DFT results

Crystal & Symmetry & System & Theory & Remark & Average volume per atom [Å³/atom] & expt. \\
\hline
Ga$_{3}$PAsSb & P3m1, trigonal & - & PBEsol & - & 23.7 & - \\
In$_{2}$As$_{2}$AlP$_{5}$ & R3m, rhombohedral & - & PET-OMat-S (machine-learned potential) & - & 23.8 & - \\
Fe5Co3 & Im-3m & +3% biaxial strain in the (111) plane & CHGNet 0.3.0 (machine-learned potential) & - & 12.0 & - \\
VTaSi$_{2}$ & Pmmm, orthorhombic & - & PBE & - & 14.4 & - \\
LaCu & Pm$\bar{3}$m, cubic & - & PET-OMAD-S (machine-learned potential) & - & 22.9 & - \\
nickeline (NiAs) & - & - & LDA & - & 13.5 & volume = 14.07 Å³/atom (diffraction) \\
YLuO$_{3}$ & P6$_{3}$/mmc, hexagonal & - & MACE-MPA-0 (machine-learned potential) & - & 14.8 & - \\
Sr$_{2}$BiTaO$_{6}$ & P4/mmm, tetragonal & - & MACE-MPA-0 (machine-learned potential) & - & 15.6 & - \\
PtPdGeSi & P2$_{1}$/m, monoclinic & -1% biaxial strain in the (100) plane & PBEsol & - & 15.3 & - \\
Ag2InGaSe4 & I-4 & +2.4% biaxial strain in the (110) plane & PBEsol & - & 26.5 & - \\
NbMo2S3Se3 & P3m1 & +1.5% biaxial strain in the (0001) plane & GFN1-xTB (tight binding) & doubtful: it relaxed to a cell whose proportions differ from the given one's by over 8% & 18.4 & - \\
α-CsPbCl$_{3}$ & - & - & vdW-DF-cx & - & 36.4 & volume = 35.22 Å³/atom (diffraction) \\
NiMn$_{2}$Se$_{4}$ & Fd$\bar{3}$m, cubic & - & SevenNet-l3i5 (machine-learned potential) & - & 19.0 & - \\
Ba2Hf2Se3Te3 & P-6m2 & at 3 GPa & SevenNet-l3i5 (machine-learned potential) & - & 30.1 & - \\
CdSn$_{5}$S$_{6}$ & Pm, monoclinic & - & rVV10 & - & 25.1 & - \\
AlMn & P4/mmm, tetragonal & - & PBEsol & not the ground state & 12.4 & - \\
elpasolite Cs2LiYCl6 & Fm-3m & at 1.5 GPa & PBEsol & - & 26.3 & Cs2LiYCl6 (Fm-3m) at ambient pressure: volume = 28.82 Å³/atom (diffraction) \\
Al$_{6}$C$_{3}$As$_{2}$ & R$\bar{3}$m, rhombohedral & - & MACE-MPA-0 (machine-learned potential) & - & 15.0 & - \\
BaSrCoNiO5 & Pmmm & at 2 GPa & PBE & - & 12.9 & - \\
In$_{4}$PN$_{3}$ & P$\bar{4}$3m, cubic & - & PET-OMAD-S (machine-learned potential) & - & 17.7 & - \\
ordered Hf$_{0.5}$Ti$_{0.5}$VO$_{4}$ & P2, monoclinic & +0.8% biaxial strain in the (001) plane & PBE & - & 12.0 & - \\
C54 TiSi$_{2}$ & Fddd, orthorhombic & - & PBE & - & 14.2 & volume = 14.14 Å³/atom (diffraction) \\
ordered AlP$_{0.5}$As$_{0.5}$ & P3m1, trigonal & at 1 GPa & LDA & - & 21.0 & - \\
Li3Mn3AgO6 & P1 & - & PBE+U & - & 11.7 & - \\